Computed values

As measured, unstrained CdTe (F-43m) has a volume of 34.01 Å³/atom (diffraction). When wurtzite CdTe (P63mc) (+2% biaxial strain in the (11-20) plane) is calculated with SevenNet-l3i5 (machine-learned potential), the cell volume per atom is 37.1 Å³ per atom. When HgSn4SeTe4 (I4mm) (on the lattice of PbSn4SeTe4) is calculated with r2SCAN meta-GGA (remark: doubtful: the cells may differ in a second way, such as a distortion that only some of them made, so their differences needn't come from the stated change), the lowest Γ-point phonon frequency excluding acoustic modes (imaginary reported as negative) is -79.17 1/cm. We ran HSE06 hybrid DFT on Sn3InO (Pm-3m) (-1% biaxial strain in the (001) plane) and found that its DOS near E<sub>F</sub> (about ±0.2 eV) is 0.387 states/eV per atom, its strain energy E<sub>s</sub> is 1.612 meV/atom and its average in-plane stress (tensile positive) is -1.196 GPa. We ran r2SCAN meta-GGA on Ir<sub>2</sub>PdZn<sub>3</sub> (Cmmm, orthorhombic) (remark: without LO-TO splitting) and found that its ω<sub>max</sub>(Γ) is 233 1/cm. Experimentally, GaSe (P63mc) has a band gap of 3.5 eV (film, 1 layer, 77 K, scanning tunnelling spectroscopy). When δ-GaSe (-2% uniaxial strain along [1-100]) is calculated with HSE06+D3(BJ), the calculated band-gap energy is 1.88 eV. When Mo<sub>2</sub>NiRh (Pmm2, orthorhombic) (on the lattice of Mo2IrRh) is calculated with r2SCAN meta-GGA, the λ<sub>ep</sub> is 0.513 and the mean free path of electrons at 300 K is 4.121 nm. We ran HSE06 hybrid DFT on TaTiN (P31m, trigonal) and found that its calculated band-gap energy is 0.00 eV. When CdHg2Se2Te (Cmc21) is calculated with GGA-PBEsol, the bulk modulus B is 47 GPa. When Zr<sub>2</sub>CoNi (P2<sub>1</sub>/m, monoclinic) (-1% biaxial strain in the (001) plane) is calculated with HSE06 hybrid DFT, the calculated band-gap energy is 0.00 eV. We ran r2SCAN meta-GGA on CdSiF<sub>6</sub> (R-3, rhombohedral) (+2% biaxial strain in the (10-10) plane) and found that its cell volume per atom is 12.6 Å³ per atom. When Cs<sub>2</sub>NaLuCl<sub>6</sub> double perovskite (Fm-3m, cubic) is calculated with r2SCAN meta-GGA, the cell volume per atom is 30.2 Å³ per atom. We ran r²SCAN+D3(BJ) on Te4AsP3I4 (P3m1) (remark: doubtful) and found that its average electron effective mass is 0.25 m_0. We ran GGA-PBEsol on ZrW2C (P63/mmc) and found that its DOS near E<sub>F</sub> (about ±0.2 eV) is 0.734 states/eV per atom. When InGa4P2As3 (R3m) (at 2 GPa) is calculated with HSE06 hybrid DFT, the cell volume per atom is 22.4 Å³ per atom. We ran r2SCAN meta-GGA on ordered CaS<sub>0.5</sub>Se<sub>0.5</sub> (R-3m, rhombohedral) (remark: without LO-TO splitting) and found that its ω<sub>max</sub>(Γ) is 268 1/cm. We ran r2SCAN meta-GGA on PtZnIn2 (P63/mmc) and found that its E<sub>f</sub> is -0.29 eV per atom. When Mg2Sc2Si2O (I4/mmm) is calculated with GGA-PBEsol (remark: without LO-TO splitting), the ω<sub>max</sub>(Γ) is 533 1/cm. We ran MACE-MPA-0 (machine-learned potential) on KLi<sub>4</sub>NBr<sub>2</sub> (R-3m, rhombohedral) and found that its E<sub>f</sub> is -1.03 eV per atom. When ZrRuCl<sub>6</sub> (P31m, trigonal) is calculated with r²SCAN+rVV10 (remark: without LO-TO splitting), the ω<sub>max</sub>(Γ) is 344 1/cm. We ran r2SCAN meta-GGA on Au<sub>4</sub>Al (Cmmm, orthorhombic) and found that its DOS near E<sub>F</sub> (about ±0.2 eV) is 0.271 states/eV per atom, its free-carrier plasma energy averaged over all directions is 7.476 eV and its direction-averaged ρλ is 10.84 10⁻¹⁶ Ω m². When Rb2AuF (R-3m) is calculated with GGA-PBEsol (remark: without LO-TO splitting), the ω<sub>max</sub>(Γ) is 163 1/cm. When Cs<sub>2</sub>PbBr<sub>6</sub> (Fm-3m, cubic) (on the lattice of Cs2TiBr6) is calculated with r²SCANh, the calculated direct gap E<sub>g</sub>,dir is 1.101 eV. We ran HSE06 hybrid DFT on Nb<sub>2</sub>Fe<sub>3</sub>Co (R-3m, rhombohedral) (remark: doubtful) and found that its cell volume per atom is 14.3 Å³ per atom. We ran HSE06 hybrid DFT on TiAuZnSn (Pmmm, orthorhombic) and found that its bulk modulus B is 118 GPa. When Rb<sub>4</sub>HCl<sub>3</sub> (Cmmm, orthorhombic) is calculated with GGA-PBEsol, the lowest Γ-point phonon frequency excluding acoustic modes (imaginary reported as negative) is 40.91 1/cm, the mean electronic dielectric constant ε<sub>∞</sub> is 2.498 and the directionally averaged long-wavelength refractive index is 1.580. When Cs<sub>3</sub>SO<sub>4</sub>F (P-43m, cubic) is calculated with PBEsol+D4, the bulk modulus B is 28 GPa. We ran PET-OMAD-S (machine-learned potential) on MgZrRu<sub>4</sub> (F-43m, cubic) (+3% biaxial strain in the (001) plane) and found that its cell volume per atom is 16.0 Å³ per atom. We ran r2SCAN meta-GGA on ordered BeS<sub>0.8</sub>Te<sub>0.2</sub> (I-4m2, tetragonal) and found that its E<sub>f</sub> is -1.02 eV per atom. When HfSn<sub>3</sub>Zr<sub>4</sub>N<sub>2</sub> (Fmmm, orthorhombic) is calculated with MACE-MPA-0 (machine-learned potential), the cell volume per atom is 20.0 Å³ per atom. In experiments on unstrained H4NBr (phase II, disordered cubic (CsCl type), P-43m), the highest zone-centre phonon is 3135 cm⁻¹ (single crystal, 300 K, F2 N-H stretch (nu3), highest Raman-active fundamental, Raman scattering). We ran rVV10 on H<sub>4</sub>NBr phase III (+0.75% uniaxial strain along [100]) (remark: without LO-TO splitting) and found that its ω<sub>max</sub>(Γ) is 3139 1/cm. When NbTa<sub>2</sub>Mo (Fm-3m, cubic) is calculated with r²SCAN-L, the DOS near E<sub>F</sub> (about ±0.2 eV) is 1.152 states/eV per atom and the mean magnitude of the group velocity on the Fermi surface is 5.625 10⁵ m/s. When Sn<sub>8</sub>Si<sub>7</sub>C (R3m, rhombohedral) is calculated with GGA-PBEsol, the elastic stiffness coefficient c<sub>44</sub> is 30.51 GPa, the VRH Poisson's ratio is 0.270, the hardness (Vickers, empirical estimate) is 5.136 GPa, the longitudinal acoustic velocity (polycrystalline average) is 4.785 km/s, the polycrystalline shear wave velocity is 2.687 km/s and the Debye temperature Θ<sub>D</sub> from the average sound velocity is 302.4 K.